* Ba3SiAlSn2 in Imm2, No. 44: BEEF-vdW DOS within ~0.2 eV of E_F 0.523 states/eV per atom
* Li5MnPt6 in Immm: DFT-r2SCAN (remark: not the ground state) enthalpy of formation -0.58 eV per atom
* ordered Hg0.5Zn1.5SnO3 in P4mm, No. 99: rev-vdW-DF2 computed band gap 0.00 eV
* Pd4Y3As4 in Immm, No. 71: DFT-r2SCAN cell volume per atom 19.5 Å3/atom
* Ga2BPAs2 in Imm2, +2% biaxial strain in the (001) plane: DFT (LDA) (remark: doubtful: the gap is so narrow that the bands may be inverted) m_h* (harmonic average over directions) 0.169 m_0
* Ni17La2 in R-3m, No. 166: DFT-HSE06 DOS within ~0.4 eV of E_F 0.379 states/eV per atom, spin polarization near E_F -33.70 %, largest local magnetic moment (spin contribution) 0.915 μ_B
* beta-cristobalite SiO2 in I-42d: DFT-HSE06 cell volume per atom 15.5 Å3/atom [observed: SiO2 (P3221): volume = 12.56 Å³/atom (298 K, diffraction)]
* ordered AgCl0.5I0.25Br0.25 in Ama2, No. 40: PET-MAD-S 1.6 (machine-learned potential) enthalpy of formation -0.53 eV per atom
* MnNi6Cu in P4/mmm: DFT-r2SCAN C13 158.5 GPa, C33 272.8 GPa, C44 134.1 GPa, largest local magnetic moment (spin contribution) 3.610 μ_B, ν (Hill average) 0.295, longitudinal sound velocity v_l (polycrystalline) 5.983 km/s
* FeInB2O6 in R-3, No. 148, spins up-up-down: DFT-HSE06 computed band gap 3.69 eV
* ZnAuRhTa in I-4m2, No. 119: PET-OMat-S (machine-learned potential) compression modulus 173 GPa
* Cr4V3 in R-3, No. 148, at 7.5 GPa: DFT-r2SCAN cell volume per atom 11.6 Å3/atom
* BaAlO3 in Pm-3m, on the lattice of BaInO3: DFT-r2SCAN ν (Hill average) 0.245, longitudinal sound velocity v_l (polycrystalline) 4.324 km/s, polycrystalline transverse sound velocity 2.511 km/s, Debye temperature (elastic) 335.9 K
* Al4Cu2Ir in Cmmm, No. 65: DFT-r2SCAN enthalpy of formation -0.53 eV per atom
* CdAg4La5 in P4/mmm, No. 123: DFT-r2SCAN cell volume per atom 28.3 Å3/atom
* elemental nitrogen (N) in C2/m, No. 12, at 1.5 GPa: HSE06+D3 computed band gap 9.14 eV [observed: N2 (Pa-3): optical gap = 8.5 eV (film, 6 K, VUV absorption)]
* Pt3NiTe4 in Fmmm, No. 69, +3% biaxial strain in the (001) plane: DFT-PBEsol cell volume per atom 26.2 Å3/atom
* NiPdMn in C2/m, No. 12: DFT-r2SCAN distance from manganese to the closest atom in its first coordination shell 2.492 Å, maximum first-shell bond length around manganese 2.824 Å
* 1T-Gd2CCl2: r²SCAN+SOC largest local magnetic moment (spin contribution) 6.751 μ_B, largest magnitude of the atomic orbital moment μ_L 0.006 μ_B
* Ti2MgN in C2/m, No. 12: DFT-HSE06 DOS within ~0.2 eV of E_F 0.417 states/eV per atom, average Fermi velocity 3.870 10⁵ m/s
* Au2Ag5 in I4/mmm, No. 139, +2% biaxial strain in the (100) plane: DFT-PBEsol cell volume per atom 17.1 Å3/atom
* carbon diselenide (CSe2) in Pnma, No. 62: rVV10 enthalpy of formation 0.66 eV per atom
* silver bismuth ditelluride (AgBiTe2) in I-42d, No. 122: DFT-r2SCAN m_h* (harmonic average over directions) 0.762 m_0
* Ga4AlN2Sb3 in R3m: DFT (LDA) DOS within ~0.2 eV of E_F 0.184 states/eV per atom
* CaCu2As2 in P4/nmm: SevenNet-0 (machine-learned potential) lowest Γ-point phonon frequency excluding acoustic modes (imaginary reported as negative) 40.03 cm-1
* Pd5V in Cmmm, No. 65: MEAM (force field) cell volume per atom 14.6 Å3/atom
* TaMoSi2C4 in P3m1: DFT-PBEsol DOS within ~0.4 eV of E_F 0.415 states/eV per atom
* AuCu3-type Pd3La: DFT-PBEsol cell volume per atom 17.9 Å3/atom [observed: volume = 18.89 Å³/atom (diffraction)]
* SnNb4C3 in P6_3/mmc, No. 194: PET-OMAD-S (machine-learned potential) compression modulus 197 GPa
* Sn3Mg3Se2Te4 in C2/m, No. 12, +2% uniaxial strain along [001]: DFT-HSE06 maximum first-shell bond length around tellurium 3.303 Å
* BaMgIn3 in I-4m2, at 1 GPa: r²SCAN+D4 DOS within ~0.2 eV of E_F 0.303 states/eV per atom
* ordered CdSnP0.5Sb1.5 in C2, No. 5, -1.2% biaxial strain in the (001) plane: SOGGA cell volume per atom 30.9 Å3/atom